Calculated properties

Formula; Symmetry; System; Functional; Calculated band gap [eV]; experimental value
HgSi2F6; P21/c; -; r2SCAN+D4; 4.07; -
baddeleyite-type NNbO; P21/c, monoclinic; -; DD-r2SCANH with spin-orbit coupling; 2.72; NNbO (P21/c): optical gap = 2.1 eV (at an unstated temperature, on a film)
TiV4PdSb2; P-4m2; -; r2SCAN; 0.00; -
vacancy-ordered double perovskite Cs2SnBr6; Fm-3m; -; DD-RSH-CAM with spin-orbit coupling; 3.69; -
KAlH3; R-3m; -; HSE06; 4.08; -
In4GaP5; I-4; -; HSE06; 1.57; Ga0.2In0.8P (alloy, F-43m): band gap = 1.54 eV (single crystal, 300 K, direct, absorption)
RbLiMgO2; C2/m; -; DD-r2SCANH with spin-orbit coupling; 6.85; -
cubic H6Li2Ni; Fm-3m, cubic; -; HSE06; 3.26; -
hexagonal Be2GaPTe2; P63mc, hexagonal; -; r2SCAN; 1.48; -
orthorhombic Pt3S4Tl2; Fmmm, orthorhombic; -; HSE06; 1.20; -
zinc-blende CdS; -; -; HSEsol; 2.03; band gap = 2.5 eV
rhombohedral AcBiFe2O6; R3, rhombohedral; -; HSE06; 3.36; -
hexagonal BaGa2O4; P6322, hexagonal; -; r2SCAN; 3.67; -
tetragonal Cl2Cu3O4Sr2; I4/mmm, tetragonal; -; r2SCAN+rVV10; 0.21; -
YFe2SiC; Cmcm; -; r2SCAN; 0.00; band gap = 0 eV (a metal, no gap)
hexagonal F2OTh; P63/mmc, hexagonal; -; HSE06; 7.15; -
NaV2O5; C2/m; -; r2SCAN+U; 1.10; NaV2O5 (Pmmn): optical gap = 0.9 eV (single crystal, 300 K, ellipsometry)
rhombohedral O6Ra2SbTh; R-3, rhombohedral; -; HSE06; 2.95; -
CuTiBr4; P21; -; r2SCAN+U+rVV10; 0.97; -
TaO2Cl2; C2/c; -; HSE06; 2.42; -
trigonal O4Ta3; P-31m, trigonal; -; r2SCAN; 0.96; -
cubic EuHfO3; -; -; r2SCAN+rVV10; 0.72; -
rhombohedral BiTe2Tl; R-3m, rhombohedral; -; HSE06; 0.67; -
monoclinic Bi2Cl2F2O; C2/m, monoclinic; -; HSE06; 4.13; -
tetragonal F6MnPdTl2; P4/mmm, tetragonal; -; HSE06; 2.95; -
MnO2; Pbca; -; r2SCAN+U; 1.07; MnO2 (phase not stated): band gap = 0.25 eV
trigonal Fe23Hf9Zr4; P31m, trigonal; -; r2SCAN; 0.00; -
post-aragonite CaCO3; Pmmn; -; HSE06; 6.33; -
rhombohedral AsCl6Cs3; R-3c, rhombohedral; -; r2SCAN+rVV10; 3.86; -
rhombohedral H3IO; R3m, rhombohedral; -; HSE06; 4.91; -
rhombohedral Be2O8P2Sr; R3, rhombohedral; -; HSE06; 6.53; -
orthorhombic GaIrO4; Cmmm, orthorhombic; nonmagnetic calculation; r2SCAN; 0.00; -